Calculated properties

| formula | symmetry | system | observed | theory | result |
|---|---|---|---|---|---|
| Zn$_3$PI$_3$ | Pm, No. 6 | uniaxial strain ∥ [100]: -2.4% | unstrained Zn3PI3 (disordered defect zincblende, F-43m): density = 4.87 g/cm³ | r²SCAN | cell length a 6.749 Å; unit-cell edge length b 4.152 Å; c-axis lattice parameter 7.391 Å; ρ 4.873 g/cm3; average nearest-neighbor distance ⟨d$_{NN}$⟩ 2.464 Å; minimum distance from Zn to its nearest neighbors 2.285 Å |
| BaMg$_3$C$_4$N$_8$ | R$\bar{3}$m, No. 166 | - | - | PET-OMAD-S (machine-learned potential) | elastic stiffness c44 13.32 GPa; highest phonon frequency at q = 0 for the cell used in the calculation 2072 cm^-1; VRH Poisson's ratio 0.339 |
| ordered Hf$_{0.5}$Ti$_{2.5}$MoGa$_2$ | C2/m, No. 12 | (001) plane strained biaxially by +2.4%, remaining dimensions unchanged | - | PET-OMAD-S (machine-learned potential) | minimum optical phonon frequency ω$_{min}$ at the Γ point (imaginary modes negative) 61.83 cm^-1 |
| Mg2BiSbO6 | R-3 | - | - | EV93 | average high-frequency dielectric constant 4.201; mean long-wavelength refractive index 2.050; birefringence Δn (n$_e$ − n$_o$) 0.201 |
| KF | P63/mmc | - | KF (Fm-3m): exciton binding energy = 0.9 eV, refractive index = 1.36 (mean index) | HSE06+BSE | binding energy of the first direct exciton 1.884 eV; spectral position of the lowest-energy bright exciton 5.416 eV; n$_{BSE}$(589 nm) 1.433 |
| AuSbAs | P3m1, No. 156 | - | - | optB86b-vdW | atomic volume 22.2 Å³/atom |
| MgZr2O5 | Cmcm | - | - | r2SCAN+D3(BJ)-ATM | formation energy from the elements -3.53 eV atom⁻¹ |
| SrMgIn$_2$ | Fm$\bar{3}$m, No. 225 | - | - | MACE-MPA-0 (machine-learned potential) | Hill-averaged shear modulus G$_H$ 10.36 GPa; isotropic Young's modulus in the Voigt–Reuss–Hill (VRH) scheme 27.96 GPa; elastic stiffness c11 45.57 GPa; elastic stiffness c12 23.62 GPa; elastic stiffness c44 9.97 GPa; VRH Poisson's ratio 0.349 |
| γ-Ca$_2$SiO$_4$ | - | - | volume = 14.02 Å³/atom (diffraction) | r²SCAN | atomic volume 13.7 Å³/atom |
| CuHf$_2$Bi$_3$ | P$\bar{4}$m2, No. 115 | - | - | r²SCAN | formation energy from the elements -0.08 eV atom⁻¹ |
| ordered Mg$_{0.4}$Cd$_{0.6}$S | Imm2, No. 44 | under biaxial strain of -1% in the (100) plane | - | r²SCAN | maximum first-shell Cd–neighbour separation r$_{max}$ 2.542 Å; strain along the (100) plane normal 0.996 % |
| MgCd$_5$S$_4$Te$_2$ | P1, No. 1 | - | - | r²SCAN | formation energy from the elements -0.84 eV atom⁻¹ |
| NaLiK2S2 | C2 | - | - | GGA-PBEsol | directional harmonic mean hole mass ⟨1/m$_h$*⟩⁻¹ 0.933 m_e |
| ordered SbSeBr$_{0.75}$Cl$_{0.25}$ | P3m1, No. 156 | - | - | HSE06+D3 | calculated energy band gap 1.45 eV |
| Al$_2$BiSe | R$\bar{3}$m, No. 166 | - | - | MS-B86bl | D(E) averaged from about 0.2 eV below to about 0.2 eV above E$_F$ 0.332 states/eV per atom |
| TiNiAl$_2$ | P4/mmm, No. 123 | - | - | r²SCAN | ab-plane electron-phonon resistivity at 300 K 13.41 μΩ cm; c-axis electron-phonon resistivity at 300 K 12.97 μΩ cm; total EPC strength λ 0.225; electron MFP at 300 K 11.24 nm |